Calculated properties

| crystal | space group | system | method | remark | result | experimental value |
|---|---|---|---|---|---|---|
| monoclinic AgInZrTe₄ | P2/m | - | a learned potential, on a structure that the potential relaxed and DFT didn't | - | MLIP-relaxed volume (no DFT relaxation) 31.68 Å3/atom; energy of formation ΔE_f from a machine-learned interatomic potential at the geometry optimized with that potential rather than DFT -0.456 eV per atom; MLIP energy above competing phases (MLIP-relaxed structure, no DFT relaxation) 171 meV per atom | - |
| PdTiO2 | Pmma | - | r²SCAN+U+rVV10 | the magnetic order is undecided | net magnetic moment μ 0.04 Bohr magnetons per atom | - |
| CdAlSbSe | R3m | - | HSE | - | calculated smallest valence-to-conduction band separation at the same k-point 1.27 eV | - |
| hexagonal SrNi₂H₆ | P6/mmm | - | r²SCAN | - | K_0 69 GPa | - |
| Sr2B | I4/mmm | - | r²SCAN | - | volumetric mass density 2.68 g/cc; cohesive energy 3.45 eV per atom; density of states at the Fermi level 0.35 per eV per atom | - |
| CaNbV2N5 | Cmcm | (130) surface | r²SCAN | - | surface energy 0.98 J m⁻² | - |
| cubic MgMnNi₄(110) surface | F4̄3m | - | r²SCAN | - | surface energy 1.99 J m⁻² | - |
| TaMn2B4 | Immm | - | r²SCAN | - | K_0 263 GPa | - |
| δ-WO₃ | - | - | G0W0 from HSE06 | - | minimum direct energy gap E_g from HSE06-based G₀W₀ 3.50 eV; minimum direct gap minus fundamental gap (G0W0 on HSE06) 0.00 eV | band gap = 2.6 eV (δ (triclinic), before transition to ε phase near -40 C) |
| beta-Ga₂O₃ | C2/m | no spin | r²SCAN | - | volumetric mass density 5.93 g/cc; cohesive energy 4.93 eV per atom | Ga2O3 (C2/m): cohesive energy = 4.94 eV per atom (heats of formation); Ga2O3 (β, C2/m): density = 5.9 g/cm³ |
| rhombohedral NiCO₃ | R3̄c | - | r²SCAN+U | - | cell volume per atom 9.0 Å3/atom | volume = 8.98 Å³/atom (diffraction) |
| hexagonal Sc₂Mn₃Fe(101̄2) surface | P6₃/mmc | - | GGA-PBEsol | - | surface energy 2.53 J m⁻² | - |
| orthorhombic ScMnB₄ | Pbam | double counting: fixed, bands: r2scan, kelvin: 600 | r²SCAN+DMFT at 600 K with a fixed double counting, paramagnetic | - | DMFT gap in the paramagnetic phase 0.0 eV; DMFT persistent local moment 0.54 μB; largest DMFT instantaneous on-site magnetic moment (z component) 1.88 μB | - |
| orthorhombic Cr₅B₂ | Cmmm | no spin | r²SCAN | - | E_f -0.12 eV per atom | - |
| monoclinic Ni₂InAlO₅ | C2 | - | r²SCAN+U | - | E_f -1.99 eV per atom | - |
| trigonal InZrN | P3m1 | - | r²SCAN | - | net magnetic moment μ 0.00 Bohr magnetons per atom | - |